Calculated properties

Compound, Symmetry, System, Method, Atomic volume [Å3/atom], expt.
rhombohedral Ca2 Pd6 Zn11, R-3m, -, r2SCAN, 16, -
CaUO4, P4/mbm, no spin, r2SCAN, 13, -
triclinic Na3 O12 Ru3 Sm2, P-1, -, HSE06, 12, -
defect chalcopyrite CdGa2S4, I-4, -, HSEsol, 22, volume = 22.37 Å³/atom (diffraction)
monoclinic Cr2 Na2 O6 Si1, C2, -, PBE, 11, -
tetragonal As4 Ga2 Si1 Zn1, I-42m, -, HSE06+D3, 21, -
HfTeS, Cm, -, r2SCAN+rVV10, 28, -
monoclinic Fe1 O21 Pb8 Si6, C2/c, -, r2SCAN+U+rVV10, 16, -
monoclinic O6 Pb3 W1, P2_1/m, -, PBE, 21, -
monoclinic Cr1 Mn1 O6 Sr2, Cm, -, r2SCAN+U, 12, -
hexagonal Pt6 Si1 Sn2, P-62m, -, r2SCAN, 16, -
trigonal Li1 Lu1 Te2, P-3m1, -, r2SCAN+rVV10, 27, -
tetragonal F4 K2 Rh1, I4/mmm, -, r2SCAN, 17, -
rhombohedral Ge2 Pt4 Rb1, R-3m, -, r2SCAN, 21, -
tetragonal Re1 Ti2, I4/mmm, -, r2SCAN, 16, -
orthorhombic Br1 Lu1 S1, Pmmn, -, r2SCAN, 29, -
tetragonal Be5 H12 Li2, P-4, -, r2SCAN, 8, -
hexagonal Be1 Hf1 N2, P6_3mc, -, r2SCAN, 10, -
TiAlGe, Cmcm, -, r2SCAN, 16, -
trigonal In2 Se3, P-3m1, -, r2SCAN+rVV10, 26, In2 Se3 (R-3m): volume = 27.85 Å³/atom (diffraction)
monoclinic Br1 Cl4 Cu1 Tl3, C2/c, -, r2SCAN+rVV10, 27, -
WRe3N, P63mc, -, r2SCAN, 13, -
cubic Ag2 F6 In1 Li1, Fm-3m, -, r2SCAN, 13, -
trigonal O9 Sr4 Ta2, P-3m1, -, r2SCAN, 15, -
tetragonal Mg2 N4 Os1, I-42d, -, r2SCAN, 14, -
hexagonal B2 Cd1 Ti2, P-6m2, -, r2SCAN, 13, -
tetragonal Ga1 La2 Mn1 O6, I4/mmm, -, r2SCAN, 12, -
monoclinic K1 Ni2 Sb2, C2/m, -, r2SCAN, 24, -
tetragonal Cl4 Cu1 K1 Li2, I-42m, -, r2SCAN+rVV10, 21, -
cubic Cr2 O4 Rh1, Fd-3m, -, r2SCAN, 11, -
Tl2HgSe2, C2/m, -, r2SCAN+rVV10, 31, -
orthorhombic Ga1 Pd2 U1, Pnma, -, r2SCAN, 19, -